Calculated properties

r2SCAN+rVV10 predicts that C_i[0] in PtBaSi3 (I4mm) (25-atom host supercell, chemical potentials taken from the elemental phases) (remark: doubtful: it includes the strain energy of another functional's geometry) has a defect formation energy of 1.28 eV. LDA gives an atomically thin sheet of 2H-MoTe2 (P63/mmc) (3-layer stack) an electron affinity of 4.19 eV. In experiments on MoTe2 (P63/mmc), the electron affinity is 4.14 eV (film, 5.6 nm, UPS valence edge combined with the Tauc gap). PBEsol gives the (100) surface of WMoNi4 (C2/m) (15.2 Å film) a density of states within about 0.2 eV of the Fermi level of 0.911 states/eV per atom. PBE+D3 predicts that Sn3S4Te2 (P3m1) has an energy of formation of -0.26 eV/atom. PET-MAD-S 1.6 (machine-learned potential) gives an ordered Sn0.25Si0.25Ge0.5(11-20) slab (R3m) (H-terminated 4.1 Å slab) a surface energy relative to the bulk and H2 molecules of 0.346 J/m². PBEsol gives β-Si3N4 (P63/m) a lattice constant a of 7.628 Å and a lattice constant c of 2.911 Å. Measurements on Si3N4 (P63/m) find a = 7.595 Å (β). PBEsol gives a slab model of the (001) surface of ZrO2 (about 8 Å thick, with hafnium in place of the outermost zirconium) a mean distance to the nearest neighbour of 1.992 Å, a height between the outermost atoms of 6.418 Å and a distance from a replaced site to the nearest atom of the rest of the film of 1.928 Å. PET-OMat-S (machine-learned potential) gives an atomically thin sheet of ordered Al0.25Ga0.75N (remark: doubtful: the cell and its end members may not have kept one structure) an energy of mixing from AlN and GaN as such sheets of 4.422 meV/atom. PBE gives a Fe(001) slab (Fm-3m) (film 18.7 angstroms in thickness) (remark: doubtful) a theoretical band gap of 0.00 eV. When bulk Fe (Im-3m) is measured, the band gap is 0 eV (a metal, no gap). r2SCAN+D4 gives an atomically thin sheet of AlSe (C2/m) (4-layer stack) a mean electron mass of 0.37 m_e. MACE-MPA-0 (machine-learned potential) gives C substituting for N (site 2 of 4) in GeSi2N4 (Cc) (1 in 16) a substitution energy of 2.33 eV. PBEsol gives layered TiLiO2 a lattice constant a of 2.878 Å and a lattice constant c of 14.81 Å. PW91 gives Al5InP6 (P3m1) a theoretical widest gap near the Fermi level of 1.062 eV and a theoretical gap between filled and empty levels of 1.062 eV. r2SCAN+D3(BJ) predicts that an atomically thin sheet of Zr2HfSe6 (R-3) (3-layer stack) has an electron affinity of 5.16 eV. PBEsol+U gives TiNbSr2O6 (P4/mmm) a density of states within about 0.4 eV of the Fermi level of 0.216 states/eV per atom. MACE-MPA-0 (machine-learned potential) predicts that a neutral Si interstitial in Ge4Si (C2/m) (30-atom cell, Si-rich) has a defect formation energy of 2.89 eV.